Computed values

* Ti2AsF (space group P4bm, no. 100): r2SCAN+rVV10 volume 15.9 Å^3/atom
* HfTi2N4 (space group C2/c, no. 15): r2SCAN volume 11.5 Å^3/atom
* Ba3MgMn6Cu2As6Te2 (space group Imm2): r2SCAN volume 23.8 Å^3/atom
* SrCaRe2O6 (space group Pmc21, no. 26): HSE06 volume 12.1 Å^3/atom
* Mg2Al2O5 (space group C2/m, no. 12): r2SCAN volume 9.4 Å^3/atom
* Pb2MnO4 (space group P-421c): r2SCAN+U volume 15.3 Å^3/atom [observed: volume = 14.98 Å³/atom (diffraction)]
* MgTa2O5 (space group Cmcm, no. 63): r2SCAN volume 12.5 Å^3/atom
* FeSnSe3 (space group P-1): r2SCAN+rVV10 volume 24.5 Å^3/atom
* Ga2GeSb (space group Cm, no. 8): r2SCAN+rVV10 volume 25.1 Å^3/atom
* GaGeCO6 (space group P1, no. 1): r2SCAN+rVV10 volume 11.6 Å^3/atom
* CrHfTiO7 (space group R-3, no. 148): r2SCAN+rVV10 volume 12.9 Å^3/atom
* Mg2Al2Se5 (space group P-3m1, no. 164): r2SCAN+rVV10 volume 23.1 Å^3/atom
* TaNbTe4 (space group P21/m, no. 11), treated as non-magnetic: r2SCAN+rVV10 volume 26.6 Å^3/atom
* Ag2ScCl7 (space group C2/c, no. 15): r2SCAN+rVV10 volume 24.5 Å^3/atom
* Mo3Co2BeC (space group Fd-3m, no. 227): r2SCAN volume 11.7 Å^3/atom
* LaAg3Sb2 (space group P4/nmm, no. 129): r2SCAN+rVV10 volume 23.3 Å^3/atom
* cobalt thiogallate (space group P-3m1, no. 164): r2SCAN+rVV10 volume 19.7 Å^3/atom
* Re2OsC (space group P63mc, no. 186): r2SCAN volume 12.2 Å^3/atom
* ScTi3Mn4 (space group Im-3m, no. 229), treated as non-magnetic: r2SCAN volume 13.5 Å^3/atom
* HgReO3 (space group Pm-3m, no. 221): r2SCAN+rVV10 volume 11.9 Å^3/atom
* Sc2IrO5 (space group C2/c): r2SCAN volume 11.2 Å^3/atom
* Zr5O3 (space group P-62m, no. 189): r2SCAN volume 15.8 Å^3/atom
* MnCo4Ru2B5 (space group P-3m1, no. 164): r2SCAN volume 9.5 Å^3/atom
* Sc2MoO6 (space group P212121, no. 19): r2SCAN volume 11.7 Å^3/atom
* ZnHfRuO6 (space group P-421m, no. 113): r2SCAN+rVV10 volume 11.4 Å^3/atom
* Ag3ZnO2 (space group P21/m, no. 11): r2SCAN volume 14.7 Å^3/atom
* Hg3BeS4 (space group Pmn21, no. 31): r2SCAN+rVV10 volume 22.1 Å^3/atom
* AlAsO4 (space group P3121): r2SCAN volume 13.7 Å^3/atom [observed: volume = 13.68 Å³/atom (diffraction)]
* KCu2Ni2S3 (space group P4mm, no. 99): r2SCAN volume 16.7 Å^3/atom
* LaCu3O6 (space group P21/c, no. 14): r2SCAN volume 12.1 Å^3/atom
* cobalt monosilicide (space group P21/c, no. 14): r2SCAN volume 10.6 Å^3/atom
* Sr3PbS (space group Cmcm, no. 63): r2SCAN volume 35.6 Å^3/atom